First-principles data

| Formula | Symmetry | Case | Functional | Remark | Result | observed |
|---|---|---|---|---|---|---|
| zinc aluminum selenide ZnAl2Se4 | #111 | ε_[110] = +1.5%, uniaxial | DFT-r2SCAN | without LO-TO splitting | highest-frequency Γ mode without LO–TO splitting 402 cm⁻¹ | - |
| lithium rhodium silicide LiRh2Si | #225 | - | HISS | - | volume 11.6 A^3/atom | - |
| vanadium tin telluride V4SnTe8 | #216 | - | SevenNet-l3i5 (machine-learned potential) | - | enthalpy of formation -0.34 eV/atom | - |
| cadmium zinc tin selenide CdZnSnSe4 | #82 | - | PBEsol+D3(BJ) | - | harmonic mean of the directional hole effective masses 0.189 m₀ | - |
| rubidium manganese lead sulfide Rb2MnPbS4 | #121 | - | TASK | not the ground state | total magnetic moment per atom 0.00 μ_B/atom | - |
| CN3Ta2V2 | #156 | - | DFT-PBEsol | without LO-TO splitting | highest-frequency Γ mode without LO–TO splitting 713 cm⁻¹ | - |
| half-Heusler RhSbTi | - | - | DFT-r2SCAN | - | harmonic mean of the directional hole effective masses 0.644 m₀ | - |
| intermetallic PtNi5 | #65 | - | EAM (force field) | - | volume 11.2 A^3/atom | - |
| Ga2In2SeTe5 | #8 | - | r2SCAN+D3(BJ) | - | enthalpy of formation -0.41 eV/atom | - |
| intermetallic Fe2CuPt | #123 | - | PBEsol+DMFT | - | largest paramagnetic-state d-shell local moment at long times 2.527 μ_B; maximum short-time (τ = 0) d-shell moment 2.757 μ_B | - |
| lead telluride PbTe | #194 | - | GFN1-xTB (tight binding) | - | volume 30.1 A^3/atom | PbTe (Fm-3m): volume 29.18 Å³/atom (diffraction) |
| strontium niobium oxide Sr2Nb2O7 | #12 | - | MACE-MPA-0 (machine-learned potential) | - | incompressibility 67 GPa | - |
| lanthanum palladium tin silicide LaPdSn2Si | #107 | - | r2SCAN+rVV10+SOC | - | enthalpy of formation -0.67 eV/atom | - |
| Y2Mn2FeCoGe4 | C222 | - | DFT-PBEsol | - | incompressibility 133 GPa | - |
| intermetallic RuPt | #221 | - | rev-vdW-DF2 | - | D(E) averaged from about 0.2 eV below to about 0.2 eV above E_F 1.492 states/eV per atom; average Fermi velocity 3.869 10⁵ m/s | - |
| Cd3Se4TeZn2 | #8 | P = 6 GPa | DFT-PBEsol | - | lowest optical phonon frequency at Γ (imaginary shown as negative) 23.37 cm⁻¹ | - |